r²SCAN gives CeRu2Si2 in I4/mmm (-1.5% biaxial strain in the (001) plane) a DOS near E_F (about ±0.2 eV) of 1.077 states/eV per atom, a strain energy of 8.900 meV atom⁻¹ and a mean in-plane stress σ_∥ (positive = tensile) of -5.402 GPa.

LDA+U predicts that pyrochlore In2Mn2O7 (spins alternating (001) planes) has a maximum spin magnetic moment on a single atom of 2.961 Bohr magnetons and an energy relative to the FM-initialized state of 39.63 meV per Mn atom.

As measured, unstrained SiO2 (P42/mnm) has an optical gap of 8.75 eV (single crystal, 290 K, optical absorption threshold). r²SCAN gives orthorhombic tridymite (SiO2) in C2221 (+1.5% biaxial strain in the (001) plane) a calculated direct band gap of 6.167 eV.

In the lab, Ti4AlN3 (P63/mmc) shows a volume of 11.33 Å³/atom (diffraction). PET-OMAD-S+D3(BJ) (machine-learned potential) predicts that Ti4AlN3 in P63/mmc has an atomic volume of 11 Å³ per atom.

PET-OMat-S (machine-learned potential) predicts that Ge3Hf3N8 in P-6 (at 10 GPa) has an atomic volume of 14 Å³ per atom.

LDA gives GaAlN2 in R3m a ΔH_f of -1.2 eV per atom.

PBE predicts that In2AlAs3 in P3m1 (-3.6% uniaxial strain along [11-20], other dimensions held) has a strain energy of 11.18 meV atom⁻¹ and a tension-positive uniaxial stress of -3.745 GPa.

rigid-ion Morse (force field) predicts that Ba3ZrTi2O9 in P4mm (-1% biaxial strain in the (001) plane) (remark: doubtful) has an atomic volume of 13 Å³ per atom.

PET-OMat-S (machine-learned potential) predicts that Na6SbPTe8 in Amm2 has an atomic volume of 32 Å³ per atom.

SevenNet-l3i5 (machine-learned potential) gives TiNiAl2 in P3m1 a single-crystal elastic constant C44 of 45.41 GPa and a VRH Poisson's ratio of 0.407.

PBE predicts that SnTe2 in Fd-3m (+3% biaxial strain in the (001) plane) (remark: doubtful: it includes the strain energy of another functional's geometry) has a strain energy of -9.084 meV atom⁻¹.

LDA (VWN) gives SnSeTe in P3m1 a DOS near E_F (about ±0.2 eV) of 0.562 states/eV per atom and a mean Fermi velocity ⟨v_F⟩ of 7.367 10⁵ m/s.